DFT results

We ran WC on MgCo6GaC2 (Fm-3m) (spins alternating (111) planes) and found that its magnetic moment is 0.00 μB per atom. When HfCuF6 (P-3) is calculated with optB88-vdW, the magnetic moment is 0.12 μB per atom. Experimentally, unstrained SrRuO3 (orthorhombic perovskite, Pnma) has a saturation moment per atom of 0.32 μB (single crystal, magnetization). When SrRuO3 (Imma) (+1% biaxial strain in the (010) plane) is calculated with r2SCAN, the magnetic moment is 0.40 μB per atom. We ran PBEsol on Co<sub>5</sub>Zr (No. 191) and found that its magnetic moment is 1.04 μB per atom.